| Compound | Symmetry | System | Functional | Remark | Result | measured |
|---|---|---|---|---|---|---|
| TiWTa<sub>2</sub> | C2/c | - | EAM (force field) | - | G<sub>H</sub> 74.57 GPa; E<sub>VRH</sub> 197.3 GPa; highest Gamma-point phonon wavenumber of the calculated cell 301.5 cm⁻¹; energy difference ΔE with respect to the C2/m arrangement having 44% dissimilar-atom pairs 1.535 meV/atom | - |
| Ba<sub>6</sub>SiN<sub>2</sub>Te | P-6m2 | - | PBE | - | calculated bandgap energy 0.23 eV | - |
| SrGaSnH | P3m1 | on the lattice of SrGaGeH | PBE | - | nearest-neighbor distance averaged over all atoms 2.127 Å; mean distance d<sub>avg</sub> of the 3 nearest atoms from the Sn site 2.581 Å | - |
| ScAuZn | Cmcm | - | r2SCAN+rVV10 | - | atomic volume 17.7 Å³/atom | - |
| β-zirconium | Im-3m | 1.5 GPa | r2SCAN | - | a-axis length 3.560 Å; density 6.715 g cm⁻³; nearest-neighbor distance averaged over all atoms 3.083 Å; shortest Zr nearest-neighbour distance 3.083 Å; largest Zr–ligand distance in the first coordination shell 3.083 Å; relative volume variation -1.635 % | Zr (β, bcc, Im-3m) at ambient pressure: a = 3.61 Å (above 840 C), density 6.44 g/cm³ (high-temperature phase) |
| LiScBi<sub>2</sub>O<sub>7</sub> | C2 | - | PBE | - | mean distance d<sub>avg</sub> of the 4 nearest atoms from the Bi site 2.081 Å | - |
| TiTa | Cmmm | - | LDA | - | density of electronic states g(E) within roughly 0.2 eV on either side of the Fermi level 1.716 states/eV per atom; avg. Fermi velocity v<sub>F</sub> 3.708 10⁵ m/s | - |
| Sb<sub>3</sub>AsSe<sub>3</sub> | R3m | uniaxial strain ∥ [1-100]: +1.2% | PBE+D3 | doubtful | directional harmonic mean hole mass ⟨1/m<sub>h</sub>*⟩⁻¹ 0.743 mₑ | - |
| cubic SrSnO3 | Pm-3m | - | SevenNet-0 (machine-learned potential) | - | G<sub>H</sub> 78.90 GPa; E<sub>VRH</sub> 198.6 GPa; elastic stiffness coefficient c<sub>11</sub> 258.7 GPa; elastic stiffness coefficient c<sub>12</sub> 76.35 GPa; elastic stiffness coefficient c<sub>44</sub> 71.62 GPa; Poisson's ratio (Voigt–Reuss–Hill average) 0.259 | - |
| BiFe2AlO6 | R3 | -0.8% biaxial strain in the (0001) plane | PBE | - | strain along the (0001) plane normal 0.833 % | - |
| wurtzite zinc(II) oxide | P6<sub>3</sub>mc | - | PBE+D3(BJ) | - | calculated direct gap E<sub>g</sub>,dir 0.769 eV | band gap 3.37 eV (powder, 10 K, photoluminescence) |
| ordered GaSb<sub>0.5</sub>As<sub>0.5</sub> | P3m1 | +1% (0001) biaxial strain | PET-MAD-S 1.6 (machine-learned potential) | - | atomic volume 26.2 Å³/atom | - |
| SrLaNi2S6 (strontium lanthanum nickel sulfide) | Fm-3m, No. 225 | - | PBEsol | - | density of electronic states g(E) within roughly 0.2 eV on either side of the Fermi level 0.658 states/eV per atom | - |
| ZrTaSi4 | F222 | +2% uniaxial strain along [001] | PET-MAD-S 1.6 (machine-learned potential) | - | atomic volume 15.5 Å³/atom | - |
| InAl6P5As2 | Imm2 | - | optB88-vdW | - | calculated direct gap E<sub>g</sub>,dir 1.286 eV | - |
| Ba3CaSi8 | Cmmm | - | PBEsol | - | atomic volume 23.5 Å³/atom | - |
| WAg | Cmmm | - | r2SCAN | - | density of electronic states g(E) within roughly 0.2 eV on either side of the Fermi level 0.643 states/eV per atom; avg. Fermi velocity v<sub>F</sub> 6.052 10⁵ m/s | - |
| Li<sub>4</sub>SrSe<sub>2</sub>I<sub>2</sub> | P4/mmm | uniaxial strain ∥ [110]: -1% | PBEsol | - | directional harmonic mean hole mass ⟨1/m<sub>h</sub>*⟩⁻¹ 0.662 mₑ; ΔE vs. the undeformed cell 0.379 meV/atom; longitudinal stress in uniaxial tension (+) or compression (−) -0.448 GPa | - |
| In2GaAlN4 | P3m1 | -1% biaxial strain in the (0001) plane | GFN1-xTB (tight binding) | - | ΔE vs. the undeformed cell 1.396 meV/atom; average in-plane normal stress (+ tensile, − compressive) -1.545 GPa | - |
| NaMo<sub>2</sub>O<sub>4</sub> | Fd-3m | - | PBEsol | not the ground state | atomic volume 12.2 Å³/atom | - |
| fluorite-type lead difluoride | - | +4.5% shear, axes [110] and [001] | r2SCAN | without LO-TO splitting | highest Γ-point phonon frequency 255 cm⁻¹ | unstrained PbF2 (Fm-3m): highest zone-centre phonon 257 cm⁻¹ (300 K, Raman scattering) |
| PbGe4Se2Te3 | Cm | - | PET-MAD-S 1.6 (machine-learned potential) | - | G<sub>H</sub> 19.31 GPa; E<sub>VRH</sub> 47.07 GPa; Poisson's ratio (Voigt–Reuss–Hill average) 0.219; v<sub>L</sub> (polycrystal) 2.946 km s⁻¹; isotropic aggregate V<sub>S</sub> 1.767 km s⁻¹; Debye characteristic temperature from elastic data 191.9 K | - |
| MnVBiSb | P3m1 | 2 GPa | PBEsol | - | magnetic moment 1.09 μ_B/atom | - |
| BaAlGeH | P3m1 | - | r2SCAN | doubtful: it includes the strain energy of another functional's geometry | heat of formation -0.61 eV atom⁻¹ | - |